First-principles data

At the PET-OMAD-S (machine-learned potential) level, Cd3BiBr2Cl in Pm shows a lowest optical phonon at the zone centre (negative if imaginary) of 17.58 cm⁻¹.

According to HSE06, lead tetragermanate (PbGe4O9) in C2 has an energy of formation of -1.62 eV per atom.

At the SevenNet-l3i5 (machine-learned potential) level, BaIn2 in Imma shows a lowest optical phonon at the zone centre (negative if imaginary) of 31.73 cm⁻¹.

At the HSE06 level, CaIn2Si2 in P-3m1 (remark: doubtful: it includes the strain energy of another functional's geometry) shows an energy of formation of -0.15 eV per atom.

At the r2SCAN level, AcAgOSe in P4/nmm (+1.5% biaxial strain in the (110) plane) shows an energy relative to the unstrained cell of 3.398 meV/atom and a mean in-plane stress, positive in tension of 1.664 GPa.

According to r2SCAN+D3(BJ), beta-arsenic tritelluride in R-3m (-0.8% biaxial strain in the (0001) plane) has a volume of 27.9 Å³ per atom. Experiment gives unstrained As2Te3 (C2/m) a volume of 28.45 Å³/atom (diffraction).

According to MACE-MPA-0 (machine-learned potential), Sc3InO6 in R-3 has a volume of 12.6 Å³ per atom.

According to PBEsol, ordered Al2Se1.5S1.5 in P1 has an energy of formation of -0.93 eV per atom.

At the PBEsol level, Ta4TiW5 in P4/mmm (remark: without LO-TO splitting) shows a top optical phonon of 278 cm⁻¹.

At the PBEsol level, Mg3Zn3S4Se2 in P3m1 shows an energy of formation of -1.06 eV per atom.

At the HISS+SOC level, barium pernitride (BaN2) in C2/c shows a calculated band gap of 0.00 eV.

At the r2SCAN+D3(BJ)-ATM level, Ag2SnTeO6 in R3 (remark: doubtful) shows a hole mass (harmonic mean over directions) of 2.107 m_e.

According to r2SCAN+D3(BJ), COSe in R3m (on the lattice of COS) (remark: without LO-TO splitting) has a top optical phonon of 2015 cm⁻¹.

According to PBEsol, Co3Ni in Pm-3m (at 4.5 GPa) has a calculated band gap of 0.00 eV.

At the r2SCAN level, Mg2Si2PSbAs2 in C2 (+3% biaxial strain in the (001) plane, other dimensions held) shows an energy relative to the unstrained cell of 19.19 meV/atom and a mean in-plane stress, positive in tension of 3.982 GPa.

According to PET-OMAD-S (machine-learned potential), MgSc3C in Pm-3m has a volume of 18.8 Å³ per atom.

At the r2SCAN level, CuInTe2 in I-42d shows a lowest optical phonon at the zone centre (negative if imaginary) of 51.27 cm⁻¹, a mean lattice thermal conductivity at 300 K of 7.796 W/(m K), a lattice thermal conductivity across the c axis at 300 K of 7.788 W/(m K), a lattice thermal conductivity along the c axis at 300 K of 7.813 W/(m K) and a mean lattice thermal conductivity at 300 K with a single isotope of each element of 7.893 W/(m K). Experiment gives it a thermal conductivity of 4.9 W/(m K) (chalcopyrite, 300 K) and a thermal conductivity of 4.4 W/(m K) (polycrystal, 98% dense, 300 K, absolute steady-state method).

At the MACE-MPA-0 (machine-learned potential) level, PdAgSn4 in P4/mmm shows a volume of 25.1 Å³ per atom.

At the DSH+SOC level, K3Ta2PO9 in P-3m1 shows a calculated smallest direct gap of 5.084 eV.

According to PBEsol, Sr2LuBiO6 in Fm-3m has a mean electron mass of 0.29 electron masses.

According to r2SCAN, TaTiRh4Al6 in I4/mmm has a calculated band gap of 0.00 eV.

At the LDA level, PdPtS2 in I4122 shows an energy of formation of -0.52 eV per atom.

According to r2SCAN, InAl3Ga2N6 in Cm (+1.5% biaxial strain in the (001) plane) has an energy relative to the unstrained cell of 6.680 meV/atom and a mean in-plane stress, positive in tension of 6.075 GPa.

At the PBEsol level, Co2N in Pnnm (+2.4% biaxial strain in the (001) plane, other dimensions held) shows a density of states within about 0.2 eV of the Fermi level of 0.918 states/eV per atom, an energy relative to the unstrained cell of 18.59 meV/atom and a mean in-plane stress, positive in tension of 13.17 GPa.

According to r2SCAN+rVV10+SOC, Cs2HgClBr3 in Immm (-0.5% biaxial strain in the (100) plane) has an energy relative to the unstrained cell of 0.230 meV/atom and a mean in-plane stress, positive in tension of -0.198 GPa.

At the HSE06 level, CoNi in Pm-3m shows a volume of 11.5 Å³ per atom.

At the PBEsol level, YSc2In2N5 in Cm shows a calculated band gap of 1.17 eV.

According to PBEsol, Li2Nb2Se3S in P3m1 (+3% uniaxial strain along [11-20], other dimensions held) has a lowest optical phonon at the zone centre (negative if imaginary) of 45.76 cm⁻¹.

According to PET-OMAD-S (machine-learned potential), InB2As3 in Imm2 has a volume of 17.4 Å³ per atom.

According to PET-OMAD-S (machine-learned potential), C15 TaCr2 has a lowest optical phonon at the zone centre (negative if imaginary) of 142.8 cm⁻¹.

According to PBEsol, Ca2Al3SnGe4 in Cm has a density of states within about 0.4 eV of the Fermi level of 0.224 states/eV per atom and a highest zone-centre vibration of the computed cell of 308.5 cm⁻¹.

At the GW (G0W0 from r2SCAN) level, KRbNaInF6 in F-43m shows a calculated band gap of 9.57 eV.